In the lab, ZnCu2GeS4 (I-4) shows an optical gap of 1.85 eV (kesterite, powder, 298 K, direct-transition Tauc plot, synthesized with 5% sulfur excess, diffuse reflectance). According to HSE06, kesterite-type ZnCu2GeS4 has a computed widest gap near the Fermi level of 1.963 eV and a computed gap between filled and empty levels of 1.963 eV.
At the rev-vdW-DF2 level, a neutral arsenic-on-aluminum antisite in ordered In0.75Al0.25As (I-42m, no. 121) (40-atom host supercell, chemical potentials taken from the elemental phases) (remark: doubtful: it includes the strain energy of another functional's geometry) shows a formation energy of 2.2 eV.
According to PBEsol, ordered Sc3Hf0.5Zr0.5O (Cm, no. 8) has a bulk modulus of 93 GPa.
According to r²SCAN, Ir2CaB2 (Fddd, no. 70) has a formation energy of -0.8 eV/atom.
According to HSE06, CuGa3Os4La2C2 (I4mm, no. 107) has a formation energy of -0.3 eV/atom.
At the r²SCAN level, the (110) surface of ScFeAl2 (P4/mmm) (4.1 Å film) shows a net magnetic moment of 0.5 μB/atom.
At the r²SCAN+SOC level, the neutral germanium vacancy (site 4 of 6) in ordered Ge0.75Si0.25 (R3m, no. 160) (Ge-rich limit, 72-atom supercell) (remark: doubtful: it includes the strain energy of another functional's geometry) shows a formation energy of 2.6 eV.
At the r²SCAN level, Fe substituting for Co (site 4 of 4) in TiTaNb2Co8 (P3m1) (1 in 24) (remark: doubtful) shows a lattice constant a of 4.786 Å, a lattice constant c of 7.788 Å, a mean distance from the doped site to its 6 nearest neighbours of 2.390 Å and a change in volume per atom of 0.310 %.
According to PBEsol, Bi3InAu2Pd10 (Pmmm, no. 47) has an energy of mixing from Pd5AuIn2 and Pd5AuBi2 in the I4/mmm structure of -13.93 meV/atom.
At the PBEsol level, an ordered In0.25Al0.75Sb(0 1 0) slab (Cm, no. 8) (8.9-Å-thick slab) shows an electron affinity of 4.1 eV.
Measurements on BN (cubic, F-43m) find an electron affinity of -0.3 eV. According to rMGGAC, a 2D form of h-BN (P63/mmc, no. 194) (1-layer) has an electron affinity of 0.7 eV.
At the SG4 level, the neutral tungsten vacancy (next to 3 Mo, 4 Ta and 7 W) in MoW4Ta2 (R-3m, no. 166) (28-atom host supercell, chemical potentials taken from the elemental phases) (remark: doubtful: it includes the strain energy of another functional's geometry) shows a formation energy of 4.2 eV.
At the r²SCAN+rVV10 level, S substituting for P in SrScP (P4/nmm) (1 in 8) shows a substitution energy of -0.8 eV.
Measurements on BiPbO2Cl (Cmcm) find an optical gap of 2.45 eV (at an unstated temperature, by diffuse reflectance, on a powder). At the r²SCAN level, a (1 1 0)-oriented surface of perite (BiPbO2Cl) (10.2-Å-thick slab) shows a computed smallest direct gap of 2.737 eV.
According to r²SCAN, B substituting for C (5-fold site) in CaC2-III (C2/m) (1 in 16) has a substitution energy of 2.6 eV.
In experiments on bulk ScS (Fm-3m), the band gap is 0 eV (a metal, no gap). At the HISS level, a ScS(10-10) slab (P63/mmc, no. 194) (6.1-Å-thick slab) shows a computed band gap of 0.0 eV.